Computed values

r²SCAN gives FeCo3B4 [Pm] (-2.25% uniaxial strain along [010]) a net magnetic moment of 0.13 μB/atom.

HSE06+D3(BJ) gives VSnPtSe6 [Cm] (spins ferromagnetic) a net magnetic moment of 0.16 μB/atom.

optB86b-vdW gives Fe2PdPtTe8 [C2/m] a net magnetic moment of 0.13 μB/atom.

GGA-PBEsol predicts that K2OsBr6 [Fm-3m] (+1% uniaxial strain along [111]) has a net magnetic moment of 0.22 μB/atom.

GGA-PBEsol predicts that tetrataenite (NiFe) (remark: not the ground state) has a net magnetic moment of 0.00 μB/atom. Experiment gives Fe0.5Ni0.5 (alloy, Fm-3m) a saturation moment per atom of 1.56 μB (single crystal, 300 K, disordered, volume magnetization).

WC predicts that ZnNiN [P4/mmm] (on the lattice of MgNiN) has a net magnetic moment of 0.00 μB/atom.

GGA-PBEsol gives V2Mn4GeSi [P4/mmm] (P4/mmm order with 100% unlike pairs) a net magnetic moment of 0.22 μB/atom.

BEEF-vdW gives Co4Pd3 [C2/m] (spins ferromagnetic) a net magnetic moment of 1.14 μB/atom.

GGA-PBEsol predicts that CrTi2Te4 [C2/m] (spins parallel) has a net magnetic moment of 0.41 μB/atom.

GGA-PBEsol gives FeGe2 [P4/mmm] (spins alternating (001) planes) a net magnetic moment of 0.00 μB/atom.

HSEsol gives Co3NiAl2 [Cm] a net magnetic moment of 0.97 μB/atom.

r²SCAN predicts that RbBiV2O6 [I-42m] has a net magnetic moment of 0.20 μB/atom.

r²SCAN gives CoNi8 [I4/mmm] a net magnetic moment of 0.84 μB/atom.

LDA predicts that Be5Fe [F-43m] (+3% uniaxial strain along [001], other dimensions held) has a net magnetic moment of 0.21 μB/atom.

GGA-PBEsol gives Fe2N [P-3m1] a net magnetic moment of 1.10 μB/atom. As measured, Fe2N (ζ, Pbcn) has a saturation moment per atom of 0.033 μB.

HSE06 gives CoNi4Ru2Al4 [P3m1] (+0.75% shear strain between [11-20] and [1-100]) a net magnetic moment of 0.44 μB/atom.

PBEsol+SOC gives Heusler MnCo2Si [Fm-3m] (-2% biaxial strain in the (111) plane) a net magnetic moment of 1.25 μB/atom. Experimentally, unstrained MnCo2Si (Fm-3m) has a saturation moment per atom of 1.225 μB.

GGA-PBEsol gives MnRu2PdCo2 [P4mm] (on the lattice of MnFe2PdCo2) a net magnetic moment of 1.01 μB/atom.

r²SCAN gives Fe2In3 [P-3m1] a net magnetic moment of 0.97 μB/atom.

revTPSS predicts that CrMg6 [Fm-3m] (remark: not the ground state) has a net magnetic moment of 0.51 μB/atom.

mBEEF predicts that CuS2C2O6F6 [P-1] has a net magnetic moment of 0.06 μB/atom.

HLE17 predicts that NaMnO2 [P2/c] has a net magnetic moment of 0.00 μB/atom.

LDA predicts that Mo5CrN6 [C2/m] (on the lattice of Hf5CrN6) has a net magnetic moment of 0.26 μB/atom.

r²SCAN gives La2Mn2O5 [Pbam] (on the lattice of La2Cu2O5) a net magnetic moment of 0.89 μB/atom.

GGA-PBEsol predicts that L12 CrPt3 [Pm-3m] (+3% biaxial strain in the (110) plane, other dimensions held) has a net magnetic moment of 0.69 μB/atom. When CrPt3 (Pm-3m) is measured, the net moment is 0.63 μB/atom (from the magnetisation, on an annealed alloy).

HSE06 predicts that Sc2FeZn4Ge2 [I4/mmm] (spins alternating (101) planes) has a net magnetic moment of 0.00 μB/atom.

rev-vdW-DF2 predicts that VW4S9Te [R3m] has a net magnetic moment of 0.05 μB/atom.

AM05 predicts that MgTaCo2 [Fm-3m] (remark: doubtful: the smearing may have much effect on the result) has a net magnetic moment of 0.15 μB/atom.

GGA-PBEsol predicts that Pd6NiBi [P4/mmm] (+2% uniaxial strain along [001], other dimensions held) has a net magnetic moment of 0.17 μB/atom.

HISS predicts that FePd2PtNi4 [Pmmm] (on the lattice of FeCo2PtNi4) has a net magnetic moment of 0.99 μB/atom.

HSE06 gives RbSmO2 [R-3m] (-1.5% uniaxial strain along [0001]) a net magnetic moment of 1.25 μB/atom.

GGA-PBEsol predicts that Mn3Ag11 [C2/m] has a net magnetic moment of 0.88 μB/atom.